Benchmark for Nb2O5 (P2/m)

### Formation energy
| source | value | notes |
|---|---|---|
| DFT (PBE) | -2.623 eV/atom | calculated |
| SevenNet-0+D3(BJ) (machine-learned potential) | -2.518 eV/atom | calculated |
| SevenNet-0 (machine-learned potential) | -2.553 eV/atom | calculated |
| DFT (r2SCAN) | -2.862 eV/atom | calculated |
| r2SCAN+rVV10 | -2.885 eV/atom | calculated |
| SevenNet-l3i5+D3(BJ) (machine-learned potential) | -2.477 eV/atom | calculated |
| DFT (PBEsol) | -2.712 eV/atom | calculated |
| SevenNet-l3i5 (machine-learned potential) | -2.511 eV/atom | calculated |
| measured | -454 kcal/mol, or -2.812 eV/atom | formation enthalpy, high-temperature form, 298 K |
| measured | -1902 kJ/mol, or -2.8162 eV/atom | formation enthalpy, α, 298 K |

### Density
| source | value | notes |
|---|---|---|
| DFT (PBEsol) | 4.592 g/cm³ | calculated |
| DFT (PBE) | 4.519 g/cm³ | calculated |
| DFT (r2SCAN) | 4.566 g/cm³ | calculated |
| measured | 4.55 g/cm³ | H-Nb2O5 |

### Band gap
| source | value | notes |
|---|---|---|
| GW (G₀W₀@PBEsol) | 2.86 eV | calculated |
| optB86b-vdW | 1.52 eV | calculated |
| PBE+D2 | 1.71 eV | calculated |
| r2SCAN+rVV10 | 2.12 eV | calculated |
| GW (G₀W₀@PBE) | 2.73 eV | calculated |
| DFT (PBE) | 1.69 eV | calculated |
| PBE0+D3(BJ)-ATM | 3.62 eV | calculated |
| LAK | 2.22 eV | calculated |
| DFT (r2SCAN) | 2.07 eV | calculated |
| WC | 1.66 eV | calculated |
| TPSS | 1.79 eV | calculated |
| DFT-LDA | 1.59 eV | calculated |
| DFT (PBEsol) | 1.67 eV | calculated |
| GLLB-SC | 3.81 eV | calculated |
| measured | 3.1 eV | monoclinic, powder, diffuse reflectance spectroscopy |